Calculated properties

According to PBEsol, a Ga substitutional on Zn (Ga_Zn) in La6Ru2Zn [#12] (1 of 4 replaced) has a mean density of states in a window of roughly ±0.4 eV centred on EF of 0.974 states/eV per atom.
According to HSE06, a Cl substitutional on Se (Cl_Se) in a sheet of Mg2SeI2 (1 of 9 replaced) has a calculated widest gap in the density of states around EF of 3.333 eV and a maximum site-projected spin moment of 0.033 μB.
At the HSE06 level, Ca2Sc3Se6 [#12] shows a formation energy from the elements of -2.03 eV per atom.
According to LDA, GdCu4In [#216] (remark: doubtful) has a maximum site-projected spin moment of 6.912 μB. Experiment gives GdCu4In (F-43m) an ordered moment of 6.9 μB (for Gd, 2 K, hot-neutron powder diffraction).
At the optB88-vdW level, NaLi2LaP2(11-20) [#164] (10.7 Å thick layer) shows a CBM depth below vacuum of 2.74 eV.
At the SOGGA level, C substituting for P in Li5PS [P4/mmm] (1 in 8) shows a total magnetic moment per cell of 0.999 μB and a maximum site-projected spin moment of 0.242 μB.
At the HSE12s level, CsSnF2Br [#8] shows a calculated smallest direct gap of 3.781 eV and a harmonic mean of the directional hole effective masses of 0.732 mₑ.
According to vdW-DF2, a Ge substitutional on Al (Ge_Al) in AgCd2AlS4 [#121] (1 of 4 replaced) (remark: doubtful: it includes the strain energy of another functional's geometry) has a substitution energy E_sub of 3.24 eV.
At the HSE06 level, Zn3Al2Si3N8 [#6] shows a formation energy from the elements of -0.63 eV per atom.
At the PBEsol level, Bi12SnO20 [#197] shows an elastic stiffness coefficient c44 of 26.58 GPa and a polycrystalline Poisson's ratio ν (Hill average) of 0.255.
At the OFR2 level, D022 NbAl3 [I4/mmm] shows a mean density of states in a window of roughly ±0.4 eV centred on EF of 0.167 states/eV per atom.
At the HSE06 level, neutral N at an interstitial site (N_i) in Nb3Rh7 [#2] (calculated in a cell of 30 atoms) shows a mean density of states in a window of roughly ±0.4 eV centred on EF of 0.478 states/eV per atom.
At the r2SCAN+SOC level, Mg2CoSn [#194] shows a mean density of states in a window of roughly ±0.4 eV centred on EF of 0.628 states/eV per atom.
According to PBEsol, the (100) surface of BeZnGe2As4 [I-4] (8.3 Å film) has a γ_surf of 1.00 J/m2.
At the vdW-DF-cx level, nickel orthovanadate [#64] shows a calculated widest gap in the density of states around EF of 0.483 eV and a calculated HOMO-LUMO energy gap ΔEHL of 0.483 eV. Experimentally, it has a band gap of 2.29 eV (Kagome staircase, single crystal, 300 K, optical absorption).
At the HSE06 level, Sr2CuF8 [#12] shows a calculated band gap of 1.33 eV.
According to PBEsol, a (10-10) film of Y4PdZn2Al (about 7 Å thick ({211} on the underlying cubic axes), with Ga for the outermost Al) has a mean nearest-neighbour distance of 2.907 angstrom, an out-of-plane distance between the outermost atoms of 5.861 angstrom and a substituent–host nearest-neighbor distance in the film of 2.917 angstrom.
At the HSE06 level, a thin film exposing the (0001) face of iridium (~13 Å thick, outermost Ir replaced by Ru) shows a mean density of states in a window of roughly ±0.2 eV centred on EF of 0.895 states/eV per atom.
At the HSE03 level, a (110) film of SnSe (about 8 Å thick) shows an E_vac − E_VBM of 4.72 eV.
At the OFR2 level, a Ni substitutional on Co (Ni_Co) in CoPd3Si4 [#6] (1 of 4 replaced) shows a mean density of states in a window of roughly ±0.4 eV centred on EF of 0.277 states/eV per atom.
According to PBEsol+DMFT, Co2NiCuAl4 [P4/mmm] has a maximum PM-phase persistent d-shell moment of 0.283 μB and a max. d-shell μ_inst of 1.335 μB.
At the HSE06 level, Mo3Co3Al2(10-10) [#155] (8.0 Å thick layer) shows a calculated band gap of 0.00 eV.
At the HSE12s level, Cs2Pb2I3Br3 [#26] (remark: doubtful: it includes the strain energy of another functional's geometry) shows a ΔH_mix relative to CsPbBr3 (Pnma) and CsPbI3 (Pnma) of 11.28 meV per atom.
According to r2SCAN+D3(BJ), P substituting for S (site 2 of 4) in Nb2MoVS8 [P-6m2] (1 in 24) has a mean density of states in a window of roughly ±0.4 eV centred on EF of 0.349 states/eV per atom, an electron spin polarization in an energy window around EF of -30.86 % and a maximum site-projected spin moment of 1.015 μB.